First-principles data

We ran HSE06 on Sc3IrO6 [R-3] and found that its calculated direct gap E_g^dir is 3.87 eV.
We ran r2SCAN on Ni37B36 [C2] and found that its volumetric mass density is 7.25 g/cm3, its cohesion energy is 5.59 eV/atom and its density of states at the Fermi energy is 0.307 per eV per atom.
We ran HSE06 on In2WN4 [R-3] and found that its volume is 16.6 A^3/atom.
We ran r2SCAN on FeNi8Ga3 [P4/mmm] and found that its rigidity modulus is 89 GPa and its Young's modulus (Y) is 231 GPa.
When CeMg16Si7O32 [P-43m] is calculated with r²SCAN0, the volumetric mass density is 3.84 g/cm3 and the energy relative to competing phases is 70 meV/atom.
When the Mn2Os3Si (010) surface [Cmcm] is calculated with r2SCAN, the work function Φ is 4.82 eV.
We ran r²SCAN+rVV10 on the (11-22) surface of Ac5Ge3 [P63/mcm] and found that its specific surface energy is 0.90 J m-2.
We ran r2SCAN on Li2BaCaAl2N4 [P21/c] and found that its calculated band gap is 1.75 eV.
We ran r2SCAN on Ni3ZnB2 [C2/m] and found that its volume is 9.2 A^3/atom. In experiments on Ni3ZnB2 (C2/m), the volume is 9.49 Å³/atom (293 K, diffraction).
We ran r2SCAN on Ti2WMoC4 [P63mc] and found that its volumetric mass density is 8.65 g/cm3, its energy relative to competing phases is 5 meV/atom, its cohesion energy is 7.29 eV/atom and its density of states at the Fermi energy is 0.13 per eV per atom.
When SrMg2As2 [P-3m1] is calculated with a search for surface states (r²SCAN), the surface band gap (semilocal DFT) is 1.74 eV.
We ran r2SCAN on LiZn5BeAl3As2S8 [P1] and found that its rigidity modulus is 36 GPa and its Young's modulus (Y) is 91 GPa.
When the Ca4ScGaAl2O10 (001) surface [P21/c] is calculated with PBEsol, the specific surface energy is 1.33 J m-2.
When Ti2Ga2O [R-3m] is calculated with r2SCAN, the net spin moment is 0.00 μB per atom.
We ran HSE06 on Mo2O3 [Pbcn] and found that its largest local moment is 0.94 μ_B and its saturation magnetic polarisation J_s is 0.00 T.
We ran r2SCAN on Zr4Hg4C3 [P-3m1] and found that its volume is 17.6 A^3/atom.